r2SCAN run on Ca3Co2O6 (R-3c) (remark: the magnetic order is undecided) finished: magnetisation = 0.38 T, lead of parallel spins over the best other order = 0.0 meV per magnetic atom; vs measured: saturation moment per atom = 0.4364 μB (Ca3Co2O6-type chain structure, magnetization)
r2SCAN+U run on cubic CoO (Fm-3m, no. 225) finished: magnetisation = 0.00 T, lead of parallel spins over the best other order = -69 meV per magnetic atom
r2SCAN+U run on Ag2AsBiNi2O12V2 (C2/c, no. 15) (remark: the magnetic order is undecided) finished: magnetisation = 0.00 T
r2SCAN run on Ba2CeMnO6 (Fm-3m, no. 225) finished: magnetisation = 0.00 T
r2SCAN run on orthorhombic CoGeMn finished: magnetisation = 1.20 T, size of the spin polarisation at Fermi level = 84 %; vs measured: saturation moment per atom = 1.287 μB (orthorhombic TiNiSi-type, literature measurement)
r2SCAN+U run on O4RhV (I41md, no. 109) finished: magnetisation = 0.00 T
r2SCAN run on AgNi4O5 (C2/m, no. 12) finished: magnetisation = 0.00 T, size of the spin polarisation at Fermi level = 0.00 %, lead of parallel spins over the best other order = -72 meV per magnetic atom
r2SCAN run on Au7Mn (Fm-3m, no. 225) finished: magnetisation = 0.00 T, size of the spin polarisation at Fermi level = 0.00 %